{"compound": "rhombohedral KYS2", "space_group": "R-3m", "experiment": "KYS2 (R-3m): band gap = 4.01 eV (doped, band edge in photoluminescence excitation)", "method": "mBJ", "calculated band gap [eV]": 3.4}
{"compound": "Cu3Si", "system": "(100) slab, about 7 Å thick, with Ag for the outermost Cu", "method": "LDA", "calculated band gap [eV]": 0.0}
{"compound": "wurtzite MgTe", "system": "(10-10) face, 12.0 Å film", "experiment": "bulk MgTe (β, wurtzite, P63mc): band gap = 3.49 eV (direct)", "method": "HSE06@PBE", "calculated band gap [eV]": 3.2}
{"compound": "rhombohedral GaAl4PAs4", "space_group": "R3m", "system": "(11-20) face, 8.0 Å film", "method": "PBEsol+D3(BJ)-ATM", "calculated band gap [eV]": 1.0}
{"compound": "cubic Ba2ZrTiO6", "space_group": "Fm-3m", "experiment": "Ba2ZrTiO6 (alloy, Pm-3m): band gap = 3.3 eV (diffuse reflectance)", "method": "PW91", "calculated band gap [eV]": 2.3}
{"compound": "trigonal ordered In0.5Ga0.5N", "space_group": "P3m1", "system": "(11-20) face, 5.0 Å film", "experiment": "In0.5Ga0.5N (alloy, wurtzite, P63mc): band gap = 1.75 eV (film, 295 K, optical absorption)", "method": "HSE06@PBE", "calculated band gap [eV]": 1.7}
{"compound": "B1 SrTe", "system": "(110) face, 14.0 Å film", "experiment": "bulk SrTe (Fm-3m): smallest direct gap = 3.6 eV (optical spectroscopy)", "method": "HSE06+D3(BJ)", "calculated band gap [eV]": 2.3}
{"compound": "monoclinic Sc2AlInN4", "space_group": "Cm", "method": "B3LYP", "calculated band gap [eV]": 2.9}